When ScAgCs$_{2}$Cl$_{6}$ (#123) is calculated with PET-MAD-S 1.6 (machine-learned potential), the VRH shear modulus G is 12.61 GPa, the Young's modulus E in the Hill approximation is 31.87 GPa, the elastic stiffness coefficient c$_{11}$ is 59.15 GPa, the elastic stiffness coefficient c$_{12}$ is 18.47 GPa, the elastic stiffness coefficient c$_{13}$ is 9.52 GPa and the elastic stiffness coefficient c$_{33}$ is 26.94 GPa.

We ran SevenNet-l3i5 (machine-learned potential) on NiCo$_{2}$IrSi$_{8}$ (#160) and found that its VRH shear modulus G is 24.79 GPa, its Young's modulus E in the Hill approximation is 70.76 GPa, its elastic stiffness coefficient c$_{11}$ is 196.5 GPa, its elastic stiffness coefficient c$_{12}$ is 136.9 GPa, its elastic stiffness coefficient c$_{13}$ is 145.6 GPa and its elastic stiffness coefficient c$_{33}$ is 222.2 GPa.

When NbSiC2 (P3m1) is calculated with PET-OMat-S (machine-learned potential), the VRH shear modulus G is 77.35 GPa, the Young's modulus E in the Hill approximation is 203.6 GPa, the elastic stiffness coefficient c$_{11}$ is 331.9 GPa, the elastic stiffness coefficient c$_{12}$ is 125.2 GPa, the elastic stiffness coefficient c$_{13}$ is 88.57 GPa and the elastic stiffness coefficient c$_{33}$ is 393.3 GPa.

When ZnCaO$_{2}$ (#156) is calculated with GGA-PBEsol, the VRH shear modulus G is 23.27 GPa, the Young's modulus E in the Hill approximation is 64.82 GPa, the elastic stiffness coefficient c$_{11}$ is 136.5 GPa, the elastic stiffness coefficient c$_{12}$ is 80.76 GPa and the elastic stiffness coefficient c$_{13}$ is 85.27 GPa.

We ran MACE-MPA-0 (machine-learned potential) on NdSm (#194) and found that its VRH shear modulus G is 18.90 GPa, its Young's modulus E in the Hill approximation is 47.53 GPa, its elastic stiffness coefficient c$_{11}$ is 58.69 GPa, its elastic stiffness coefficient c$_{12}$ is 19.71 GPa, its elastic stiffness coefficient c$_{13}$ is 17.59 GPa and its elastic stiffness coefficient c$_{33}$ is 67.28 GPa.

When germanium (#139) is calculated with r²SCAN (remark: doubtful), the VRH shear modulus G is 42.16 GPa, the Young's modulus E in the Hill approximation is 103.9 GPa, the elastic stiffness coefficient c$_{11}$ is 114.2 GPa, the elastic stiffness coefficient c$_{12}$ is 43.46 GPa, the elastic stiffness coefficient c$_{13}$ is 30.68 GPa and the elastic stiffness coefficient c$_{33}$ is 145.8 GPa. Experiment gives Ge (Fd-3m) a shear modulus of 54.6 GPa and a Young's modulus of 138 GPa.

We ran MACE-MPA-0 (machine-learned potential) on rhombohedral germanium(II) telluride and found that its VRH shear modulus G is 14.93 GPa, its Young's modulus E in the Hill approximation is 38.58 GPa, its elastic stiffness coefficient c$_{11}$ is 72.87 GPa, its elastic stiffness coefficient c$_{12}$ is 20.48 GPa, its elastic stiffness coefficient c$_{13}$ is 20.36 GPa and its elastic stiffness coefficient c$_{33}$ is 32.19 GPa. In the lab, it shows a shear modulus of 23.4 GPa (ultrasonic pulse-echo time of flight) and a Young's modulus of 50.9 GPa (resonant ultrasound spectroscopy at room temperature).

We ran GGA-PBE on ordered Al$_{0.5}$In$_{0.5}$N (#123) (at the lattice parameters of ScInN$_{2}$) and found that its VRH shear modulus G is 78.09 GPa, its Young's modulus E in the Hill approximation is 189.7 GPa, its elastic stiffness coefficient c$_{11}$ is 277.3 GPa, its elastic stiffness coefficient c$_{12}$ is -24.39 GPa and its elastic stiffness coefficient c$_{13}$ is 89.11 GPa.

We ran PET-OMat-S (machine-learned potential) on CeHfN₂ (P4/mmm, #123) and found that its VRH shear modulus G is 102.0 GPa, its Young's modulus E in the Hill approximation is 260.6 GPa, its elastic stiffness coefficient c$_{11}$ is 298.6 GPa, its elastic stiffness coefficient c$_{12}$ is 171.2 GPa, its elastic stiffness coefficient c$_{13}$ is 108.2 GPa and its elastic stiffness coefficient c$_{33}$ is 388.0 GPa.

We ran PET-OMat-S (machine-learned potential) on ZnNaAs (#129) and found that its VRH shear modulus G is 20.11 GPa, its Young's modulus E in the Hill approximation is 50.46 GPa, its elastic stiffness coefficient c$_{11}$ is 70.84 GPa, its elastic stiffness coefficient c$_{12}$ is 14.96 GPa, its elastic stiffness coefficient c$_{13}$ is 19.20 GPa and its elastic stiffness coefficient c$_{33}$ is 60.36 GPa.

When alpha-tungstia (#129) is calculated with GGA-PBEsol, the VRH shear modulus G is 100.0 GPa, the Young's modulus E in the Hill approximation is 254.7 GPa, the elastic stiffness coefficient c$_{11}$ is 351.4 GPa, the elastic stiffness coefficient c$_{12}$ is 207.5 GPa and the elastic stiffness coefficient c$_{13}$ is 100.1 GPa.

When ordered RuGe$_{0.25}$Si$_{0.75}$ (#146) is calculated with PET-OMat-S (machine-learned potential), the VRH shear modulus G is 82.60 GPa, the Young's modulus E in the Hill approximation is 216.1 GPa, the elastic stiffness coefficient c$_{11}$ is 320.5 GPa, the elastic stiffness coefficient c$_{12}$ is 134.7 GPa, the elastic stiffness coefficient c$_{13}$ is 110.6 GPa and the elastic stiffness coefficient c$_{33}$ is 334.9 GPa.